According to SevenNet-0 (machine-learned potential), HfWN<sub>2</sub> (hafnium tungsten nitride) (P-6) has a volume of 11.5 Å³ per atom. According to MACE-MPA-0+D3(BJ) (machine-learned potential), HfSn<sub>3</sub>S<sub>8</sub> (hafnium tin sulfide) (P-3m1) has a volume of 22.3 Å³ per atom. At the PBE+D3(BJ) level, Ti<sub>3</sub>SnSi<sub>4</sub>S<sub>16</sub> (I-4m2) shows a volume of 21.8 Å³ per atom. According to DFT-r2SCAN, CdCl<sub>2</sub> (cadmium chloride) (Pnnm) has a volume of 24.9 Å³ per atom. Experiment gives CdCl2 (R-3m) a volume of 24.94 Å³/atom (diffraction). According to PET-OMat-S (machine-learned potential), Li<sub>2</sub>CuW<sub>2</sub>O<sub>8</sub> (lithium copper tungsten oxide) (P-1) has a volume of 11.4 Å³ per atom. Measurements on it find a volume of 10.64 Å³/atom (diffraction). At the DFT-PBEsol level, Rb<sub>2</sub>TeSe<sub>4</sub> (C2/m) shows a volume of 31.3 Å³ per atom. According to DFT-PBE, RbSrCl3 (Cmcm) has a volume of 33.4 Å³ per atom. At the PET-OMAD-S (machine-learned potential) level, La<sub>2</sub>SO<sub>6</sub> (C2/c) shows a volume of 14.4 Å³ per atom. At the DFT-PBE level, TlGaSeTe (Fmmm) shows a volume of 30.5 Å³ per atom. At the MACE-MPA-0 (machine-learned potential) level, InAl<sub>2</sub>P<sub>2</sub>As (P3m1) shows a volume of 23.4 Å³ per atom. According to r2SCAN+D3(BJ), WMoS<sub>2</sub>Se<sub>2</sub> (Pm) has a volume of 19.3 Å³ per atom. According to DFT-r2SCAN, InAl<sub>3</sub>O<sub>6</sub> (indium aluminum oxide) (Cm) has a volume of 10.5 Å³ per atom. According to MACE-MPA-0 (machine-learned potential), Al<sub>2</sub>NP (P-4m2) (remark: doubtful: it relaxed to a cell whose proportions differ from the given one's by over 8%) has a volume of 14.9 Å³ per atom. According to DFT-PBE, Al5InP5As (R3) has a volume of 22.1 Å³ per atom. At the PBE+D3(BJ) level, LaI<sub>2</sub> (lanthanum iodide) (I4/mmm) shows a volume of 34.8 Å³ per atom. As measured, it has a volume of 35.81 Å³/atom (diffraction). At the DFT-PBEsol level, CuAu-ordered AlGaN<sub>2</sub> (P-4m2) shows a volume of 10.9 Å³ per atom. At the DFT-PBEsol level, Cs<sub>3</sub>AgO (cesium silver oxide) (P6<sub>3</sub>/mmc) shows a volume of 38.5 Å³ per atom. According to rigid-ion Morse (force field), ilmenite-type ZnGeO<sub>3</sub> has a volume of 9.7 Å³ per atom. At the PET-MAD-S 1.6+D3(BJ) (machine-learned potential) level, CuPt-ordered InGaSb<sub>2</sub> shows a volume of 31.5 Å³ per atom. At the PET-OMat-S (machine-learned potential) level, Mg<sub>3</sub>Cd<sub>3</sub>Te<sub>5</sub>Se (Cm) shows a volume of 34.2 Å³ per atom. According to MACE-MPA-0 (machine-learned potential), Ti<sub>4</sub>O<sub>5</sub> (titanium oxide) (I4/m) has a volume of 10.3 Å³ per atom. According to PET-MAD-S 1.6+D3(BJ) (machine-learned potential), SrCaSbI (P4/mmm) has a volume of 35.1 Å³ per atom. At the PET-MAD-S 1.6+D3(BJ) (machine-learned potential) level, HfZrBr<sub>3</sub>Cl<sub>5</sub> (P1) shows a volume of 29.4 Å³ per atom. At the DFT-PBEsol level, ZrTi<sub>2</sub>N<sub>3</sub> (zirconium titanium nitride) (I4/mmm) shows a volume of 10.3 Å³ per atom. According to DFT-PBE, Sc<sub>2</sub>In<sub>2</sub>AlGa<sub>3</sub>O<sub>12</sub> (R3) has a volume of 11.0 Å³ per atom. At the MACE-MPA-0+D3(BJ) (machine-learned potential) level, BaSrZr<sub>2</sub>O<sub>6</sub> (barium strontium zirconium oxide) (Cmcm) shows a volume of 14.7 Å³ per atom. According to DFT-PBEsol, InAl<sub>2</sub>BP<sub>4</sub> (P3m1) has a volume of 19.4 Å³ per atom. According to r2SCAN+D3(BJ)-ATM, sulvanite-type Cu<sub>3</sub>NbS<sub>4</sub> has a volume of 20.2 Å³ per atom. Experimentally, it has a volume of 20.80 Å³/atom (294 K, diffraction). At the DFT-PBEsol level, Sn2SiGeS4Se4 (C2) shows a volume of 26.8 Å³ per atom. At the DFT-PBEsol level, Hf<sub>2</sub>SnSiO<sub>8</sub> (P-1) shows a volume of 10.3 Å³ per atom. According to PET-OMAD-S (machine-learned potential), GeSi<sub>2</sub>N<sub>4</sub> (P2<sub>1</sub>/m) has a volume of 11.1 Å³ per atom. According to DFT-PBE, CsCuZrN<sub>2</sub> (cesium copper zirconium nitride) (P-4m2) has a volume of 20.5 Å³ per atom.